Hf₄SiP [P4/mcc, #124]
functional: PET-OMAD-S (machine-learned potential)
lowest optical phonon at the zone centre (negative if imaginary): 94.96 cm⁻¹

VNCl4 [P-1], neutral N vacancy, 36-atom cell, from the pure elements
functional: r2SCAN+D3(BJ)
formation energy: -1.64 eV

Ba₃InSe₄Cl [I4/mcm, #140]
functional: r²SCAN
lattice constant a: 8.606 Å
lattice constant c: 15.22 Å
experimental value: a = 8.536, c = 15.015 Å (153 K, diffraction)

CuZn2P2O8 [P-1], Hg substituting for Zn, 1 in 4
functional: GGA-PBEsol
lattice constant a: 4.870 Å
lattice constant b: 5.296 Å
lattice constant c: 6.628 Å
mean distance from the doped site to its 5 nearest neighbours: 2.269 Å
change in volume per atom: 4.532 %

Ti₇VCN₇ [R3m, #160]
functional: PET-MAD-S 1.6 (machine-learned potential)
bulk modulus: 261 GPa

La₂Pd₃NiGa₂ [P3m1, #156], point defect Sr_La (14-fold site), 1 in every 8 substituted
functional: r²SCAN
lattice constant a: 4.358 Å
lattice constant c: 9.829 Å
mean distance from the doped site to its 14 nearest neighbours: 3.306 Å
change in volume per atom: 0.577 %

Zr3Ti3GaSb2 [P-62m]
functional: SevenNet-0 (machine-learned potential)
formation energy: -0.60 eV per atom

TiNbAl6 [C2/m], (010) surface, 9.5 Å film
functional: r²SCAN
mean distance to the nearest neighbour: 2.688 Å
distance between the film's outermost nuclei: 7.722 Å
shortest distance between two atoms: 2.657 Å

(001)-oriented Ti₂TaNbO₈ surface [Immm, #71], film 10.1 angstroms in thickness
functional: HSE
density of states within about 0.2 eV of the Fermi level: 0.072 states/eV per atom
spin polarisation near the Fermi level: 57.32 %
largest spin moment on one atom: 0.653 μB

(010)-oriented Au₃In₂Bi surface [Cmcm, #63], film 7.7 angstroms in thickness
functional: r²SCAN
work function: 4.11 eV

(010)-oriented Mg₂CdO₃ surface [Cc, #9], film 5.0 angstroms in thickness
functional: r2SCAN+D3(BJ)-ATM
ionization potential: 5.53 eV

VSnGe [P3₂12, #153]
functional: LDA
density of states within about 0.4 eV of the Fermi level: 0.668 states/eV per atom
largest spin moment on one atom: 0.000 μB

Cs₂BaCdHgS₄ [Cm, #8]
functional: GGA-PBEsol
bulk modulus: 22 GPa

Sc4Ru2ZnGa [R-3m]
functional: PET-MAD-S 1.6 (machine-learned potential)
formation energy: -0.63 eV per atom

Al₂TaNbO₈ [Cm, #8], point defect P_O (site 6 of 8), 6.25% P doping
functional: r²SCAN
lattice constant a: 12.16 Å
lattice constant b: 3.759 Å
lattice constant c: 6.674 Å
mean distance from the doped site to its 2 nearest neighbours: 2.331 Å
change in volume per atom: 3.354 %

layered LiRhO2 [R-3m], Cd substituting for Li, 1 in 13
functional: PET-OMat-S (machine-learned potential)
substitution energy: 3.40 eV

(110)-oriented Pb₃SnS₂Se₂ surface [P4/mmm, #123], film 6.0 angstroms in thickness
functional: GGA-PBEsol
electron affinity: 2.99 eV

(001)-oriented CoS₂Cl₂ surface [C2/m, #12], film 13.9 angstroms in thickness
functional: TM
remark: doubtful: it includes the strain energy of another functional's geometry
surface energy: 0.47 J/m²

Pd₁₃Ni₂ [P-1, #2], neutral point defect Pd_Ni, Ni-rich environment, 30 atoms per supercell
functional: r²SCAN
formation energy: -0.01 eV

CdHg₃Te₄ [P-4m2, #115], point defect Ga_Hg (site 2 of 2), 1 in every 12 substituted
functional: SOGGA11
substitution energy: 0.49 eV

Sc₃SeS₂ [Immm, #71], neutral point defect V_Sc (site 2 of 2), cell size N_atoms = 30
functional: HSE
density of states within about 0.4 eV of the Fermi level: 0.362 states/eV per atom

Y₈CSe₃S₄ [R-3m, #166], point defect Lu_Y (next to 3 S and 3 Se), 1 in every 16 substituted
functional: rev-vdW-DF2
density of states within about 0.4 eV of the Fermi level: 0.344 states/eV per atom

La₂AgSi [P2₁/m, #11]
functional: r²SCAN
density of states within about 0.4 eV of the Fermi level: 0.909 states/eV per atom

Sc₃ZrSn₂N₂ [P3m1, #156], neutral point defect V_Sn (next to 3 Sc, 6 Sn and 3 Zr), 32-atom simulation cell, with respect to the elemental phases
functional: LDA
remark: doubtful: it includes the strain energy of another functional's geometry
formation energy: 2.55 eV